Simulation summary

- NbReGe2Si2 in Cm, +1% biaxial strain in the (001) plane, other dimensions held: PBEsol density of electronic states g(E) within roughly 0.2 eV on either side of the Fermi level 0.258 states/eV per atom, elastic strain energy 3.966 meV per atom, average of the two in-plane principal stresses (tension taken as positive) 4.546 GPa
- trigonal Sn₂GePb₅ in P3m1, ε_[0001] = +0.75%, uniaxial: PBEsol cell parameter a 4.694 Å, c 31.18 Å, crystal density 7.514 g cm⁻³, avg. NN distance rNN 2.850 Å, minimum first-shell coordination distance d_min of Ge 2.753 Å, maximum first-shell bond length around germanium 2.818 Å
- tetragonal Ru-Cu-Nb compound RuCuNb₂ in P4/mmm: PBEsol C13 189.3 GPa, C33 243.2 GPa, C44 75.03 GPa, direction-averaged ωp 4.961 eV, basal-plane Drude plasma energy ħω_p 5.502 eV, c-axis Drude plasma frequency 3.646 eV
- monoclinic gold gallium telluride AuGaTe₂ in C2/m: PET-MAD-S 1.6 (machine-learned potential) (remark: doubtful: it relaxed to a cell whose proportions differ from the given one's by over 8%) polycrystalline shear modulus in the Voigt-Reuss-Hill approximation 15.54 GPa, VRH Young's modulus 41.36 GPa, Poisson's ratio (Voigt–Reuss–Hill average) 0.331, longitudinal sound velocity vl (polycrystalline) 2.712 km/s, transverse sound velocity vt of the polycrystalline aggregate 1.363 km/s, Debye temperature from elastic constants 153.8 K
- BN, 2D sheet: PBEsol softest optical mode frequency at q = 0 (negative if unstable) 799.5 cm⁻¹
- rhombohedral K₄PCl in R3̄m: PBEsol softest optical mode frequency at q = 0 (negative if unstable) 58.35 cm⁻¹
- rhombohedral ordered GeS₀.₆Te₀.₄ in R3̄m: vdW-DF-cx mean atomic volume 22.7 Å³ per atom
- orthorhombic Si₂GeO₆ in C222: PBEsol+D3 electron effective mass m* 1.68 m_e
- rhombohedral Pb₈S₆SeTe in R3̄m, ε_[0001] = -1.5%, uniaxial: WC elastic strain energy 0.954 meV per atom, σ (uniaxial, tension positive) -0.730 GPa
- tetragonal lanthanum nickel germanide LaNi₂Ge₂ in I4/mmm, ε_[001] = -0.5%, uniaxial: PET-OMat-S (machine-learned potential) mean atomic volume 17.5 Å³ per atom
- TaRe2Mo2P5 in Amm2, at 2.5 GPa: PET-OMat-S (machine-learned potential) mean atomic volume 14.5 Å³ per atom
- 2H-NbSe₂, -0.5% (0001) biaxial strain: GFN1-xTB (tight binding) (remark: doubtful: it relaxed to a cell whose proportions differ from the given one's by over 8%) mean atomic volume 17.4 Å³ per atom [experiment: unstrained NbSe2 (P63/mmc): volume = 21.44 Å³/atom (diffraction)]